1. V2AlO (space group P63/mmc): DFT (r2SCAN) atomic volume 11.3 A^3/atom
2. vanadium oxide (V2O5) (space group P-1, no. 2): DFT (PBEsol) atomic volume 12.9 A^3/atom; vs experiment: V2O5 (Pmmn): volume 12.91 Å³/atom (diffraction)
3. tantalum germanide (TaGe) (space group I41md, no. 109): RPA@r²SCAN formation energy -0.06 eV atom⁻¹
4. full-Heusler Co2FeSi, under uniaxial strain of -2.4% in the [001] direction: MACE-MPA-0 (machine-learned potential) lowest optical-branch frequency at the BZ center (negative for an imaginary mode) 199.4 cm-1
5. Zr-Cu-Zn compound ZrCu2Zn (space group Fm-3m, no. 225): PET-OMAD-S (machine-learned potential) bulk modulus K 127 GPa
6. Ge5SSe2Te2 (space group R3m, no. 160): DFT (PBEsol) (remark: doubtful) average nearest-neighbor distance ⟨dNN⟩ 2.793 angstrom, c lattice constant 48.80 angstrom, ⟨d⟩ from the Ge site to its 6 NNs 2.830 angstrom
7. B19 VPt, under uniaxial strain of -1.6% in the [010] direction: MACE-MPA-0 (machine-learned potential) strain energy per atom 4.433 meV per atom, applied uniaxial stress (σ > 0 for tension) -6.385 GPa
8. Ti-Cu compound Ti3Cu2 (space group I4/mmm, no. 139): DFT (r2SCAN) (remark: doubtful) e-ph resistivity at 300 K (I ∥ ab) 123.2 μΩ-cm, phonon-limited resistivity along the c axis at 300 K 243.7 μΩ-cm, electron-phonon coupling strength λ 3.551, electron mean free path λ (300 K) 0.969 nm
9. Ba-La-Pd compound BaLa3Pd (space group Pm-3m, no. 221): DFT (r2SCAN) density 5.316 g/cm^3, average nearest-neighbor distance ⟨dNN⟩ 3.199 angstrom, unit cell dimension a 5.909 angstrom, ⟨d⟩ from the La site to its 2 NNs 2.954 angstrom
10. yttrium silver phosphide (YAg3P) (space group P4mm, no. 99), with the lattice vectors of YPt3P: DFT (r2SCAN) calculated band gap 0.00 eV
11. Sn2TiS5Se (space group Cm): DFT (r2SCAN) (remark: doubtful) orientationally averaged effective hole mass (harmonic average) 0.516 m_0
12. lanthanum copper aluminum germanide (La3CuAl3Ge2) (space group P-62m, no. 189): PET-MAD-S 1.6 (machine-learned potential) formation energy -0.66 eV atom⁻¹